Calculated properties

| Formula | Symmetry | Case | Method | Remark | net magnetization [Bohr magnetons per atom] | experiment |
|---|---|---|---|---|---|---|
| monoclinic Bi2RuFeO6 | C2/m | - | r²SCAN | - | 0.59 | - |
| monoclinic HfZrV2O8 | Pm | - | r²SCAN | - | 0.17 | - |
| HgBa2MnO4 | P4/mmm | - | GGA-PBEsol | - | 0.37 | - |
| tetragonal NiGa2O4 (nickel gallium oxide) | I4/mmm | - | GGA-PBEsol | - | 0.05 | - |
| cubic TiVF6Cl2 | Fm-3m | - | LAK | - | 0.24 | - |
| L10 PdFe | P4/mmm | - | PW91 | - | 1.65 | Fe0.5Pd0.5 (alloy, Fm-3m): saturation moment per atom = 1.604 μB |
| orthorhombic FeNiB2 | Imma | (001) plane strained biaxially by +4.5%, remaining dimensions unchanged | GGA-PBE | - | 0.23 | - |
| orthorhombic Mn2FeNi3 | Pmmm | +6.75% [010]/[100] shear strain | LAK | - | 2.09 | - |
| cubic V4Co3Ni5Sn4 | P-43m | - | GGA-PBEsol | doubtful | 0.03 | - |
| trigonal Cr3NiBi4 | P-3m1 | constrained to the Cr3NiSb4 lattice | GGA-PBEsol | - | 1.06 | - |
| EuPbSeTe | R3m | +1.5% biaxial strain in the (0001) plane, other dimensions held | GGA-PBEsol | - | 1.75 | - |
| monoclinic TiPtTe4 | P2/m | - | GGA-PBE | - | 0.04 | - |
| Fe4Co2PtNi | Amm2 | -3.6% uniaxial strain along [100] | GGA-PBE | - | 1.88 | - |
| FePbGeTaO6 | F-43m | - | GGA-PBE | - | 0.50 | - |
| monoclinic Fe2Co2Ni | C2/m | under 10 GPa | r²SCAN | - | 1.95 | - |
| trigonal Mo4Mn2InO17 | P-3m1 | - | PBE+U | - | 0.36 | - |
| MnS | P63/mmc | at 2 GPa | GGA-PBE | - | 1.02 | - |
| monoclinic CsCrP2Se7 | C2 | under 0.5 GPa | HSEsol | - | 0.27 | - |
| tetragonal Sr2RuSnO6 | I4/m | (100) plane strained biaxially by +1%, remaining dimensions unchanged | GGA-PBE | not the ground state | 0.20 | - |
| orthorhombic MnFe2Co4Ni5 | Pmmm | under 4 GPa | AM05 | - | 1.32 | - |
| MnCoSi | Pnma | - | LDA (VWN) | - | 0.98 | - |
| orthorhombic Li2FeGe2O6 | Fdd2 | - | PBE+U | - | 0.36 | - |
| orthorhombic FePtNi2 | Pmma | - | GGA-PBE | - | 1.18 | - |
| tetragonal SrEuCuO4 | I4mm | - | DFT-LDA | - | 0.87 | - |
| CuPt2FeO4 | C2/m | +3% biaxial strain in the (010) plane | GGA-PBE | - | 0.16 | - |
| Cu2FeSnSe4 | I-42m | +1.5% biaxial strain in the (001) plane, other dimensions held | GGA-PBEsol | - | 0.00 | - |
| rhombohedral La2FeBiO6 | R-3 | - | GGA-PBE | not the ground state | 0.50 | - |
| Fe2AsCl | - | sheet, +1.6% uniaxial strain along the shortest lattice vector | GGA-PBEsol | - | 1.19 | - |
| tetragonal Ba2MnFeO6 | P4/mmm | +2% (001) biaxial strain | r²SCAN | - | 0.70 | - |
| rhombohedral NiPt | R-3m | - | GGA-PBE | - | 0.51 | NiPt (disordered, Fm-3m): saturation moment per atom = 0.25 μB (disordered, vibrating sample magnetometer) |
| CdCl2-type manganous chloride | - | - | PBE+D2 | not the ground state | 1.67 | - |
| hexagonal NbMn2 | P63/mmc | - | GGA-PBEsol | - | 0.22 | - |